compound; space group; case; theory; IP [eV]; experiment
Bi2 Co1 O7 S1(0 1 0) surface; Pbcm, orthorhombic; top layer BiO, then 2 O, from the bulk band edges; hybrid DFT (HSE06); 5.8; -
Ag2 Al1 In1 Se4(1 1 0) surface; I-4, tetragonal; top layer AgAlSe2, then Se, from the bulk band edges; hybrid DFT (HSE06); 6.2; -
Co1 O10 P2 V2(0 1 0) surface; P2_1/c, monoclinic; top layer a half layer of O, then V, from the bulk band edges; r²SCAN+U; 5.9; -
GaMoO4; I41md; (110) surface, ending in half a plane of O over half a plane of O, GaMo, 2 O, 2 O and GaMo, from the bulk band edges; hybrid DFT (HSE06); 7.6; -
Al5 C3 N1(0001) surface; P6_3/mmc, hexagonal; top layer Al, then C, from the bulk band edges; hybrid DFT (HSE06); 4.7; -
Ca1 Ni1 O8 P2 Sr1(0 1 -1) surface; P-1, triclinic; top layer 2 O, then O, from the bulk band edges; r²SCAN+U; 6.7; -
NH4AsO2; P21/c; (10-1) surface, ending in HAs over HO2, from the bulk band edges; r²SCAN+rVV10; 5.3; -
La2 O9 W2(0 1 0) surface; P-1, triclinic; top layer W, then 2 O, from the bulk band edges; hybrid DFT (HSE06); 8.3; -
Ca1 Mg5 Se6(1 3 1) surface; C2/m, monoclinic; top layer CaMg5Se5, then Se, from the bulk band edges; hybrid DFT (HSE06); 5.5; -
57R-SiC(01-12) surface; -; top layer C (out of Si4C4), then SiC (out of Si3C3), a half layer of Si4C4, a half layer of Si4C4, Si4C4, Si3C3 (out of Si4C4) and Si3C3, from the bulk band edges; DFT (r2SCAN); 6.0; SiC (cubic, F-43m): ionisation energy = 7 eV (photoemission threshold)
Ca1 Se2 Sr1(10-14) surface; R-3m, rhombohedral; top layer Ca1 Se2 Sr1, then Ca1 Se2 Sr1, from the bulk band edges; hybrid DFT (HSE06); 5.1; -
Ba2 Cl7 Gd1(0 1 0) surface; P2_1/c, monoclinic; top layer Ba, then Cl and Cl, from the bulk band edges; hybrid DFT (HSE06); 7.1; -
tungstenite (WS2); P6_3/mmc, hexagonal; (0001) facet, top layer S, then W, from the bulk band edges; r²SCAN+rVV10; 5.3; WS2 (R3m): ionisation energy = 5.74 eV (film, 1 layer)
Sr2Ca2P2O; I4/mmm; (103) surface, ending in half a plane of Sr2Ca over P, from the bulk band edges; hybrid DFT (HSE06); 2.2; -
C14H12CdN8S2(0 1 0) surface; P-1, triclinic; top layer H, then H and C, from the bulk band edges; r²SCAN+rVV10; 5.8; -
Cu2ZnSiSe2S2; C2; (110) surface, ending in half a plane of Zn over S, from the bulk band edges; hybrid DFT (HSE06); 5.8; -